DFT results

Zn₃Pd₂Sr₂ [No. 12], neutral antisite Pd on the Zn sublattice (4-fold site), 28-atom cell / GGA-PBEsol / electronic density of states near the Fermi level (within about 0.4 eV) 0.436 states/eV per atom
Ca₂SnO₄ (calcium orthostannate) [No. 55], Y atom occupying a Ca lattice site, 1 in 8 / r²SCAN / unit-cell parameter a 5.754 angstrom / unit-cell parameter b 9.701 angstrom / lattice constant c 3.304 angstrom / average distance from the impurity site to the 7 nearest atoms 2.372 angstrom / volume change per atom 1.177 %
Ca3Ga5 [P21/m], neutral H interstitial, 32-atom cell, Ga-rich / r2SCAN-L (remark: doubtful: it includes the strain energy of another functional's geometry) / energy of formation -0.21 eV
Pt₄CaGe₂(0 0 1) [No. 136], 9.8 Å film / r2SCAN+SOC (remark: doubtful: it includes the strain energy of another functional's geometry) / specific surface energy 1.45 J/m2
Ag2CuAl2 [Imm2], neutral Al-on-Cu antisite, 35-atom cell / BEEF-vdW / electronic density of states near the Fermi level (within about 0.4 eV) 0.301 states/eV per atom
AlInSrGe₂(112̄0) [No. 156], 8.7 Å film / r²SCAN / electron affinity (EA) 3.50 eV
PtBa₂(112̄0) [No. 166], 11.3 Å film / GGA-PBEsol / vacuum work function 2.35 eV
InCuSrS₃ [No. 63], neutral Sr vacancy, 36-atom cell, from the pure elements / r²SCAN (remark: doubtful: it includes the strain energy of another functional's geometry) / energy of formation 5.61 eV
cubic hafnium(IV) nitride, Ir atom occupying a Hf lattice site, 1 in 12 / HSE (remark: doubtful) / theoretical largest energy gap near the Fermi level 0.723 eV; vs lab value: undoped Hf3N4 (I-43d): band gap 1.8 eV (at an unstated temperature, by x-ray absorption and emission)
Zn₃AgRh₂(1 0 1) [No. 123], 11.5 Å film / r2SCAN+SOC / vacuum work function 4.07 eV
Ti3Mo2Zn, (101) film, about 9 Å thick ({310} on the underlying cubic axes) / HSE / theoretical E_g 0.00 eV
Ga₄SbP₃ [No. 186] / HSE / theoretical E_g 1.25 eV
CuZr₂Hf(1 1 0) [No. 123], 6.7 Å film / HSE (remark: doubtful: it includes the strain energy of another functional's geometry) / specific surface energy 1.79 J/m2
TiCu₂AgS₄ [No. 121], Br atom occupying a S lattice site, 1 in 16 / r2SCAN-L / electronic density of states near the Fermi level (within about 0.4 eV) 0.629 states/eV per atom
L12 InPt₃(1 1 1), 4.6 Å film / TM / vacuum work function 4.96 eV
Cu₃AgSr₂Sb₄ [No. 21], Ba atom occupying a Sr lattice site, 1 in 6 / GGA-PBEsol / substitution energy E_sub -0.23 eV
In₂Ba₄O [No. 141] / r²SCAN / V/N 33.4 Å³ per atom
ScOF (scandium oxyfluoride) [No. 62], P atom occupying an O lattice site, 1 in 16 / r2SCAN+rVV10 / total magnetic moment per cell 1 μB / max. atomic spin moment m_s 0.485 μB
ThOHCl [No. 166], two-dimensional crystal, 1 layer / r2SCAN+D3(BJ) / electron affinity (EA) 3.79 eV
Bi₂IrMg₆ [No. 157], neutral antisite Bi on the Mg sublattice (9-fold site), 27-atom cell, from the pure elements / MACE-MPA-0 (machine-learned potential) (remark: doubtful: it relaxed to a cell whose proportions differ from the given one's by over 8%) / energy of formation 0.40 eV
CsSnBr₃ (cesium tin bromide) [No. 127] / HSE / unit-cell parameter a 8.209 angstrom / lattice constant c 5.902 angstrom / calculated density 4.103 g cm⁻³ / average nearest-neighbour interatomic distance 3.118 angstrom / average distance from Sn to its 6 nearest neighbors 2.947 angstrom; vs lab value: a = 8.179, c = 5.819 Å (270 K, synchrotron X-ray powder diffraction)
Zn₁₁IrLa [No. 2], neutral antisite Ir on the Zn sublattice (next to 10 Zn), 26-atom cell / r²SCAN / mean radial shift ⟨Δr⟩ of the defect's first neighbours (negative if inward) -0.017 angstrom / maximum host-atom displacement Δr_max 0.067 angstrom
Hg₃SeTe₂ [No. 44], Au atom occupying a Hg lattice site (next to 2 Se and 2 Te), 1 in 15 / HSE (remark: doubtful: it includes the strain energy of another functional's geometry) / substitution energy E_sub 1.12 eV
InSc₃N₄ [No. 139], Sn atom occupying an In lattice site, 1 in 4 / LDA (remark: doubtful: it includes the strain energy of another functional's geometry) / substitution energy E_sub 0.45 eV
Zn₃Ni₂CoIr₃Y₆ [No. 44] / PET-OMat-S (machine-learned potential) / V/N 19.5 Å³ per atom
SnNi₆TeSe [No. 107] / GGA-PBEsol / bulk elastic modulus 138 GPa
Zn₄K₂SrRb₅Ge₄ [No. 1], close pair / HSE (remark: doubtful) / total magnetic moment per cell 2 μB
RuPdCaGe₂ [No. 119], neutral native Ge interstitial, 25-atom cell, from the pure elements / r2SCAN+SOC (remark: doubtful: it includes the strain energy of another functional's geometry) / energy of formation 3.65 eV
Cu₄Y₄K₂Se₉ [No. 12], neutral K vacancy, 38-atom cell / r²SCAN / mean radial shift ⟨Δr⟩ of the defect's first neighbours (negative if inward) -0.002 angstrom / maximum host-atom displacement Δr_max 0.136 angstrom
VZr₂Si₂ [No. 127] / GGA-PBEsol / lowest ω_opt(Γ) (< 0 if imaginary) 111.8 cm-1
In₂RhMg [No. 63] / GGA-PBEsol / lowest ω_opt(Γ) (< 0 if imaginary) 70.42 cm-1
RuThSi₃ [No. 107] / r²SCAN / electronic density of states near the Fermi level (within about 0.4 eV) 0.346 states/eV per atom